First-principles data

## NaInClBr [P4mm]
MACE-MPA-0 (machine-learned potential) results
volume: 31.3 Å³/atom

## Hf6C5N [No. 12]
r2SCAN meta-GGA results
volume: 12.4 Å³/atom

## Mo3VS7Se [No. 156]
DFT-LDA results
remark: doubtful
volume: 16.9 Å³/atom

## Pt6TiSi2 [No. 174], at 9 GPa
PET-OMat-S (machine-learned potential) results
volume: 14.6 Å³/atom

## In [No. 225]
MACE-MPA-0 (machine-learned potential) results
volume: 27.2 Å³/atom
measured: In (I4/mmm): volume 26.14 Å³/atom (diffraction)

## wurtzite InP [P63mc]
MACE-MPA-0 (machine-learned potential) results
volume: 26.7 Å³/atom
measured: InP (F-43m): volume 25.27 Å³/atom (diffraction)

## KNbO3 [No. 38], -1% uniaxial strain along [100]
DFT (PBE) results
volume: 13.4 Å³/atom
measured: unstrained KNbO3 (Amm2): volume 12.94 Å³/atom (diffraction)

## In3PAsSb [No. 8], +2.25% biaxial strain in the (001) plane
PBE+D3(BJ) results
volume: 30.0 Å³/atom

## 3R-MoS2, at 2 GPa
PET-MAD-S 1.6+D3(BJ) (machine-learned potential) results
volume: 17.1 Å³/atom
measured: MoS2 (R3m) at ambient pressure: volume 17.61 Å³/atom (diffraction)

## AuCd3 [No. 221], -1.6% biaxial strain in the (001) plane
DFT (PBEsol) results
volume: 19.0 Å³/atom
measured: unstrained AuCd3 (P63cm): volume 20.38 Å³/atom (diffraction)

## ordered Hg0.5Zn0.5S [No. 156], at 1 GPa
r2SCAN meta-GGA results
volume: 22.3 Å³/atom

## SrSnO2 [P4mm]
r2SCAN meta-GGA results
remark: doubtful: it relaxed to a cell whose proportions differ from the given one's by over 8%
volume: 18.0 Å³/atom